Simulation summary

Calculations on Pt2IrTeSe5 (Pnma) with DFT (r2SCAN) yield a net spin moment of 0.00 μB/atom.
Calculations on SiB4CP4 (R3m) with DFT (r2SCAN) yield a net spin moment of 0.00 μB/atom.
Calculations on BaTa2Nb5O9 (P4/mmm) with DFT (PBEsol) yield a net spin moment of 0.00 μB/atom.
Calculations on Sn4Bi (R-3m) with DFT (r2SCAN) yield a net spin moment of 0.00 μB/atom.
Calculations on Ra2HfO4 (I4/mmm) with hybrid DFT (HSE06) yield a net spin moment of 0.00 μB/atom.
Calculations on CaRh3CuZn (P-6m2) with DFT (r2SCAN) yield a net spin moment of 0.22 μB/atom.
With DFT (r2SCAN), we obtain for BiZr3Te2 (P-62m) a net spin moment of 0.00 μB/atom.
Calculations on ThCr2Si2-type TlCo2S2 (I4/mmm) with DFT (r2SCAN) yield a net spin moment of 0.00 μB/atom. As measured, it has a net moment of 0.328 μB/atom (from the saturation magnetisation).
With DFT (r2SCAN), we obtain for Be2Ge3O8 (P2/m) a net spin moment of 0.00 μB/atom.
Calculations on Os2TiAl (Fm-3m) with DFT (r2SCAN) yield a net spin moment of 0.00 μB/atom.
With r2SCAN+U, we obtain for Rh2WO6 (P321) a net spin moment of 0.00 μB/atom.
Calculations on MgAs2Se4 (C2/m) with DFT (r2SCAN) yield a net spin moment of 0.00 μB/atom.
Calculations on Bi2Al4O9 (Pbam) with DFT (r2SCAN) yield a net spin moment of 0.00 μB/atom.
Calculations on Al4Si4C7 (P-3m1) with hybrid DFT (HSE06) yield a net spin moment of 0.00 μB/atom.
Calculations on MgTiVO4 (P4122) with r2SCAN+U yield a net spin moment of 0.00 μB/atom.
Calculations on BaBiO2Br (Pnma) with r2SCAN+rVV10 yield a net spin moment of 0.00 μB/atom.
With DFT (r2SCAN), we obtain for Cs4BaSr3Sb3AsO12 (R3) a net spin moment of 0.00 μB/atom.
With DFT (r2SCAN), we obtain for CaScO(BO3) (Pnma) a net spin moment of 0.00 μB/atom.
Calculations on Sr14Ge11N6 (Pmn21) with r2SCAN+rVV10 yield a net spin moment of 0.00 μB/atom.
With DFT (PBEsol), we obtain for TaV7O (I-4m2) a net spin moment of 0.00 μB/atom.
Calculations on AlAs3Te6 (Pm) with HSEsol yield a net spin moment of 0.00 μB/atom.
Calculations on Sr2Th2As3P (R-3m) with r2SCAN+rVV10 yield a net spin moment of 0.00 μB/atom.
With r2SCAN+rVV10, we obtain for DySb2AsSe6 (P21/m) (remark: 4f moments left out) a net spin moment of 0.00 μB/atom.
With DFT (r2SCAN), we obtain for HfNb11In2Sb2 (Fmm2) a net spin moment of 0.00 μB/atom.
Calculations on Y4C3Br4 (P2/m) with r2SCAN+D4 yield a net spin moment of 0.00 μB/atom.
With DFT (r2SCAN), we obtain for SrAg6Al4Ge2O12 (Cm) a net spin moment of 0.00 μB/atom.
With DFT (r2SCAN), we obtain for V3WRe (I4mm) a net spin moment of 0.00 μB/atom.
Calculations on Li2BaSn2Te4 (R-3m) with r2SCAN+rVV10 yield a net spin moment of 0.00 μB/atom.
Calculations on IrCuSb (P63/mmc) with r2SCAN+rVV10 yield a net spin moment of 0.00 μB/atom.
With DFT (r2SCAN), we obtain for ordered Mg0.25Zn0.75Au (R3) a net spin moment of 0.00 μB/atom.
Calculations on ZnPtS2 (P42/mmc) with DFT (r2SCAN) yield a net spin moment of 0.00 μB/atom.
Calculations on Ba8Mn4O13 (C2) with r2SCAN+U yield a net spin moment of 0.00 μB/atom.